We ran r2SCAN on Sn2In2Te5 [Cm] (remark: without LO-TO splitting) and found that its highest Γ-point phonon frequency is 143 cm-1. When SnGe3O8 [Immm] is calculated with PBEsol (remark: without LO-TO splitting), the highest Γ-point phonon frequency is 819 cm-1. We ran rigid-ion Morse (force field) on MgNiO2 [I4_1/amd] (remark: not the ground state; without LO-TO splitting) and found that its highest Γ-point phonon frequency is 663 cm-1. When MnFeAl2 [Fm-3m] is calculated with r2SCAN (remark: without LO-TO splitting), the highest Γ-point phonon frequency is 324 cm-1. When CaScSe2 [R-3m] is calculated with PBEsol (remark: without LO-TO splitting), the highest Γ-point phonon frequency is 246 cm-1. We ran PET-MAD-S 1.6 (machine-learned potential) on white tin (Sn) (uniaxial [001] strain of -0.5%) (remark: without LO-TO splitting) and found that its highest Γ-point phonon frequency is 116 cm-1. When unstrained Sn (beta-Sn, body-centred tetragonal, I41/amd) is measured, the highest zone-centre phonon is 125.1 cm⁻¹ (300 K, Raman scattering). When Ta2W5 [I4/mmm] is calculated with HSE06 (remark: without LO-TO splitting), the highest Γ-point phonon frequency is 222 cm-1. When Cu2CaGeTe4 [I-42m] (-0.8% biaxial strain in the (100) plane) is calculated with PET-OMat-S+D3(BJ) (machine-learned potential) (remark: without LO-TO splitting), the highest Γ-point phonon frequency is 234 cm-1. We ran r2SCAN on Al4P2AsSb [R3m] (external pressure of 4 GPa) (remark: without LO-TO splitting) and found that its highest Γ-point phonon frequency is 461 cm-1. When Ti2SSeTe2 [Pm] is calculated with rVV10 (remark: without LO-TO splitting), the highest Γ-point phonon frequency is 320 cm-1. When K4AuHCl2 [P2/m] is calculated with PBEsol (remark: without LO-TO splitting), the highest Γ-point phonon frequency is 435 cm-1. When Mg3BN3 [P4/mmm] is calculated with r2SCAN (remark: without LO-TO splitting), the highest Γ-point phonon frequency is 1777 cm-1. When Sc6GaN7 [R-3] is calculated with PBEsol (remark: without LO-TO splitting), the highest Γ-point phonon frequency is 596 cm-1. When KIn2ClBr2 [I4/mmm] is calculated with PET-MAD-S 1.6 (machine-learned potential) (remark: without LO-TO splitting), the highest Γ-point phonon frequency is 130 cm-1. We ran rVV10 on Sr2GeI6 [R-3m] (remark: without LO-TO splitting) and found that its highest Γ-point phonon frequency is 166 cm-1. When TiSi2-type RuAl2 (-1% (001) biaxial strain) is calculated with r2SCAN (remark: without LO-TO splitting), the highest Γ-point phonon frequency is 481 cm-1. We ran LDA on Pb4CdTe5 [R-3m] (remark: without LO-TO splitting) and found that its highest Γ-point phonon frequency is 120 cm-1. We ran r2SCAN on LiFeHf2O6 [R3] (remark: without LO-TO splitting) and found that its highest Γ-point phonon frequency is 712 cm-1. When YScAl4 [F-43m] is calculated with MACE-MPA-0 (machine-learned potential) (remark: without LO-TO splitting), the highest Γ-point phonon frequency is 374 cm-1. We ran PET-OMAD-S (machine-learned potential) on In2Ga5P7 [I-4m2] (remark: without LO-TO splitting) and found that its highest Γ-point phonon frequency is 364 cm-1. When ZrCo3B [Pm-3m] (constrained to the ZrRh3B lattice) is calculated with r2SCAN (remark: doubtful; without LO-TO splitting), the highest Γ-point phonon frequency is 519 cm-1. We ran HSE06 on Ti6ZnSn [Pm-3] (remark: without LO-TO splitting) and found that its highest Γ-point phonon frequency is 358 cm-1. When Mo2Si [I4/mcm] (+1.8% shear strain between [100] and [001]) is calculated with r2SCAN (remark: without LO-TO splitting), the highest Γ-point phonon frequency is 475 cm-1. We ran HSE06 on SrCa2SSe2 [Immm] (-2.4% biaxial strain in the (001) plane) (remark: without LO-TO splitting) and found that its highest Γ-point phonon frequency is 251 cm-1.